DFT results

Task: estimate the HSE06@PBE result for SrPbZr2O6 [Pmm2] (on the lattice of BaPbZr2O6).
Answer: theoretical energy gap 4.78 eV

Task: estimate the PBEsol+D3 result for Mg2CdPAs [P3m1] (on the lattice of Mg2ZnPAs).
Answer: theoretical energy gap 0.56 eV

Task: estimate the DFT (PBE) result for Ta2Nb2AsBi3 [C2] (+2% biaxial strain in the (001) plane, other dimensions held).
Answer: density of states within about 0.2 eV of the Fermi energy 0.291 states/eV per atom

Task: estimate the DFT (PBEsol) result for InYN2 [P4/mmm].
Answer: C44 107.8 GPa

Task: estimate the LAK result for titanium trialuminide [C2/m].
Answer: density of states within about 0.2 eV of the Fermi energy 0.475 states/eV per atom

Q: What does rVV10 give for Hf3VN4 [Imm2]?
A: The density of states within about 0.2 eV of the Fermi energy is 0.434 states/eV per atom.

Task: estimate the DFT (PBE) result for BiLaSr2O6 [P4/mmm] (remark: doubtful).
Answer: density of states within about 0.2 eV of the Fermi energy 0.260 states/eV per atom

Task: estimate the r2SCAN meta-GGA result for GeSnO4 [F-43m].
Answer: theoretical energy gap 2.80 eV

Q: What does RPBE give for AlTiY2O6 [P4/mmm] (remark: doubtful: it includes the strain energy of another functional's geometry)?
A: The heat of formation is -2.81 eV/atom.

Task: estimate the WC result for cobalt monogermanide [Pm-3m].
Answer: density of states within about 0.2 eV of the Fermi energy 0.755 states/eV per atom, average electron speed at the Fermi level 3.171 10⁵ m/s, spin polarisation near the Fermi level -45.50 % and maximum site-projected spin moment 0.696 Bohr magnetons

Q: What does revPBE give for ilmenite-type LiTaO3 [R-3]?
A: The average volume per atom is 11.9 Å3/atom.
Measurements on LiTaO3 (R3c) find a volume of 10.57 Å³/atom (293 K, diffraction).

Task: estimate the HSE06 hybrid DFT result for a sheet of GaBCO (on the lattice of AlBCO) (remark: doubtful).
Answer: ionization potential 6.92 eV